Simulation summary

DD-RSH-CAM gives a neutral O interstitial in Na4TiO4 (space group P-1) (36-atom cell) a computed largest energy gap near the Fermi level of 7.451 eV and a computed energy gap between occupied and unoccupied states of 7.451 eV.

DFT (r2SCAN) predicts that the (010) surface of Sn6SSe5 (space group C2/m) (12.6 Å film) has a VBM depth below vacuum of 4.61 eV.

MS0 predicts that ordered PbSbO₂I₀.₅Cl₀.₅ (space group #38) has a formation energy per atom of -1.25 eV/atom.

DFT (r2SCAN) gives FeCo2Ga (space group Fm-3m) a density of electronic states g(E) within roughly 0.4 eV on either side of the Fermi level of 0.464 states/eV per atom, a spin polarisation in the vicinity of the Fermi level of -21.50 % and a largest single-site spin moment (m_max) of 2.962 μ_B.

AK13 gives CsAuZnSe₂ (space group #67) a computed largest energy gap near the Fermi level of 2.902 eV and a computed energy gap between occupied and unoccupied states of 2.902 eV.

vdW-DF3-opt2 predicts that a (100) surface slab of HfGeTe (roughly 10 Å in thickness, outermost Ge sites occupied by Pb) has a work function Φ of 4.43 eV.

DFT (r2SCAN) gives the (110) surface of MnN (space group I4/m) (10.5 Å film) a γ_surf of 0.97 J/m2.

DFT (r2SCAN) gives a neutral aluminum monovacancy (V_Al) (site 1 of 2) in ordered Ga₀.₆Al₀.₄As₀.₈Sb₀.₂ (space group #8) (supercell size: 30 atoms) (remark: doubtful: the moment doesn't fit the electron count, so bands are partly filled on this k-mesh) a net spin magnetic moment per cell of 1.239 μ_B and a largest single-site spin moment (m_max) of 0.261 μ_B.

As measured, Cu2GeS3 (Cc) has a formation enthalpy of -213.7 kJ/mol, or -0.3691 eV/atom (298 K, EMF with Cu4RbCl3I2 solid electrolyte). DFT (LDA) gives monoclinic Cu2GeS3 (space group Cc) (remark: doubtful: it includes the strain energy of another functional's geometry) a formation energy per atom of -0.37 eV/atom.

PET-MAD-S 1.6+D3(BJ) (machine-learned potential) gives the (100) surface of Rb3AuI2 (space group I4/mmm) (10.2 Å film) a γ_surf of 0.26 J/m2.

vdW-DF-C09 predicts that a (001) slab of Ni₅Ga₆ (space group #71) (11.9 Å thick film) has a density of electronic states g(E) within roughly 0.2 eV on either side of the Fermi level of 0.457 states/eV per atom.

DFT (LDA) predicts that the (0001) surface of Pd3In (space group P63/mmc) (11.3 Å film) (remark: doubtful) has a density of electronic states g(E) within roughly 0.2 eV on either side of the Fermi level of 0.734 states/eV per atom.

PET-OMat-S (machine-learned potential) gives Pd₂NiTe₆ (space group #162) a softest optical mode frequency at q = 0 (negative if unstable) of 66.62 cm-1.

DFT (r2SCAN) predicts that a (10-10) slab of Y₃AsS₂ (space group #164) (3.4 Å thick film) (remark: doubtful) has a density of electronic states g(E) within roughly 0.2 eV on either side of the Fermi level of 0.099 states/eV per atom.

DFT (PBEsol) gives neutral hydrogen at an interstitial site (Hᵢ) in Sr₃Ir₄Sn₄ (space group #121) (pure-element reservoirs, 33-atom supercell) a defect formation energy of -0.19 eV.

hybrid DFT (HSE06) predicts that a neutral Al-on-Y antisite in Y2Ni4AlSi3 (space group P-4m2) (30-atom cell) has a density of electronic states g(E) within roughly 0.4 eV on either side of the Fermi level of 0.411 states/eV per atom.

DFT (PBEsol) predicts that the (11-20) surface of NiAgF2 (space group R-3m) (4.4 Å film) has a γ_surf of 0.70 J/m2.

DFT (r2SCAN) predicts that a neutral C vacancy (site 2 of 2) in Si2CGe (space group Pmc21) (32-atom cell, from the pure elements) has a defect formation energy of 1.00 eV.

TASK gives RbCrSnSe₄ (space group #6) a largest single-site spin moment (m_max) of 3.459 μ_B.

DFT (r2SCAN) predicts that a bismuth-for-tin substitution (Bi_Sn) in Ag₂MnSnS₄ (space group #82) (1 in every 4 substituted) has a net spin magnetic moment per cell of 1 μ_B and a largest single-site spin moment (m_max) of 4.310 μ_B.

rev-vdW-DF2 gives a selenium-for-oxygen substitution (Se_O) (next to 1 Mo) in vanadyl molybdate (space group #8) (1 in every 20 substituted) a density of electronic states g(E) within roughly 0.4 eV on either side of the Fermi level of 0.343 states/eV per atom.

hybrid DFT (HSE06) predicts that an aluminum-for-gallium substitution (Al_Ga) (site 3 of 3) in ordered In₀.₁₂₅Ga₀.₈₇₅Sb (space group #42) (dopant: Al, 7.14%) has a computed largest energy gap near the Fermi level of 0.701 eV and a computed energy gap between occupied and unoccupied states of 0.701 eV.

HSE06+D3(BJ) predicts that TaMoSe₄ (space group #51) has a density of electronic states g(E) within roughly 0.4 eV on either side of the Fermi level of 0.383 states/eV per atom.

hybrid DFT (HSE06) gives a (110) slab of Ti₅Ru₄Zn (space group #123) (8.6 Å thick film) a computed band-gap energy of 0.00 eV.

mBJ predicts that CrSbSe (space group #198) has a largest single-site spin moment (m_max) of 2.932 μ_B.

DFT (r2SCAN) predicts that an atomically thin sheet of ZrSn₂Se₆ has a length of lattice vector a of 6.663 Å and a vertical distance between the top and bottom atoms of 3.138 Å.

PET-OMat-S (machine-learned potential) predicts that TiV₂Cr (space group #123) (remark: without LO-TO splitting) has a highest phonon wavenumber at q = 0 (without LO–TO splitting) of 272 cm-1.

r²SCAN+D3(BJ)-ATM predicts that a (10-11) slab of aluminum diboride (space group #191) (14.2 Å thick film) (remark: doubtful) has a work function Φ of 4.37 eV.

hybrid DFT (HSE06) gives a neutral iridium monovacancy (V_Ir) in ordered Sr₀.₅Ca₀.₅IrSi (space group #99) (supercell size: 24 atoms) a density of electronic states g(E) within roughly 0.4 eV on either side of the Fermi level of 0.412 states/eV per atom.

HISS predicts that a hafnium-for-zirconium substitution (Hf_Zr) (13-fold site) in Zr₆ZnN (space group #2) (1 in every 18 substituted) has a density of electronic states g(E) within roughly 0.4 eV on either side of the Fermi level of 0.555 states/eV per atom.

DFT (r2SCAN) predicts that an arsenic-for-sulfur substitution (As_S) (site 5 of 5) in ordered Mg₀.₄Cd₀.₄Zn₀.₂S (space group #44) (1 in every 15 substituted) has a substitution energy of 3.08 eV.

r²SCAN+SOC gives neutral hydrogen at an interstitial site (Hᵢ) in Mg₄Pd₃ (space group #148) (palladium-rich, 28 atoms/cell) (remark: doubtful: it includes the strain energy of another functional's geometry) a defect formation energy of 0.04 eV.